Calculated properties

According to PBE, orthorhombic SrPbZr$_{2}$O$_{6}$ (space group No. 25) (-1.2% [010] uniaxial strain) (remark: doubtful) has a hole effective mass m$_{h}$* harmonically averaged over directions of 1.892 m_0.
At the r2SCAN level, B2 AuMn (space group Pm-3m) (remark: not the ground state) shows a total magnetic moment per atom of 2.2 μ_B/atom.
In experiments on CsO2 (I4/mmm) at ambient pressure, the highest zone-centre phonon is 1136 cm⁻¹ (single crystal, Raman). According to MACE-MPA-0 (machine-learned potential), tetragonal caesium superoxide (at p = 2 GPa) (remark: without LO-TO splitting) has a highest optical phonon frequency at Γ of 1194 cm-1.
According to LDA, hexagonal trisodium bismuthide (space group No. 194) has a volume per atom of 29 Å³ per atom.